Calculated properties

r2SCAN gives scandium niobium telluride (Sc₄NbTe₄) in C2/m a formation enthalpy of -0.99 eV per atom.

HSE06 predicts that CdSnSeO₆ in P312 has a formation enthalpy of -1.02 eV per atom.

r2SCAN predicts that Pb₅HgSe₃Te₃ in P3m1 has a formation enthalpy of -0.48 eV per atom.

LDA gives zinc aluminum selenide in I4̄2m (remark: doubtful: it includes the strain energy of another functional's geometry) a formation enthalpy of -0.79 eV per atom.

r2SCAN gives VGe₃S₈ in Immm (remark: not the ground state; doubtful) a formation enthalpy of -0.28 eV per atom.

r2SCAN gives TiIrZn₂ intermetallic in F4̄3m a formation enthalpy of -0.47 eV per atom.

revTPSS predicts that TaGeP in P4/nmm (remark: doubtful: it includes the strain energy of another functional's geometry) has a formation enthalpy of -0.53 eV per atom.

LDA predicts that WS3 in P6/mmm has a formation enthalpy of -0.29 eV per atom.

PBEsol predicts that sodium scandium manganese selenide (Na₂ScMnSe₄) in P2/m has a formation enthalpy of -1.11 eV per atom.

r2SCAN gives calcium iridium carbide (CaIr₂C₂) in Fddd a formation enthalpy of 0.05 eV per atom.

LDA gives Ti₃Ir₂NiZn₃ intermetallic in P6̄2m (remark: doubtful: it includes the strain energy of another functional's geometry) a formation enthalpy of -0.53 eV per atom.

LDA gives CsZnSb in P63/mmc (remark: doubtful: it includes the strain energy of another functional's geometry) a formation enthalpy of -0.38 eV per atom.

MS2 predicts that TiNbAl intermetallic in P6₃/mmc has a formation enthalpy of -0.34 eV per atom.

r2SCAN+rVV10 predicts that molybdenum(V) fluoride in C2/c has a formation enthalpy of -2.65 eV per atom. Experiment gives MoF5 (C2/m) a formation enthalpy of -1385 kJ/mol.

vdW-DF3-opt2 gives BaGeF in R3̄m a formation enthalpy of -2.26 eV per atom.

MS0 gives Mo4GaGeC2 in P-6m2 (remark: doubtful: it includes the strain energy of another functional's geometry) a formation enthalpy of -0.03 eV per atom.

optPBE-vdW gives PtPdSn intermetallic in C2/m a formation enthalpy of -0.38 eV per atom.

r2SCAN+rVV10 gives iridium germanide (IrGe) in P4/nmm a formation enthalpy of -0.05 eV per atom. Measurements on IrGe (Pnma) find a formation enthalpy of -66.2 kJ/mol (by direct synthesis calorimetry).

r2SCAN predicts that TiTaRe2Mo4 in R-3m has a formation enthalpy of -0.20 eV per atom.

r2SCAN+rVV10 predicts that CrPt2Pd in P4/mmm has a formation enthalpy of -0.27 eV per atom.

mBEEF predicts that SrLiBi in I41md (remark: doubtful: it includes the strain energy of another functional's geometry) has a formation enthalpy of -0.81 eV per atom.

optB86b-vdW gives Zr₂TiGeO₈ in C222 (remark: doubtful: it includes the strain energy of another functional's geometry) a formation enthalpy of -3.03 eV per atom.

r2SCAN gives SrPdAg₄ intermetallic in P6̄m2 a formation enthalpy of -0.28 eV per atom.

SevenNet-l3i5 (machine-learned potential) predicts that rhodium cadmium antimonide (Rh₃Cd₂Sb) in P3̄m1 has a formation enthalpy of -0.24 eV per atom.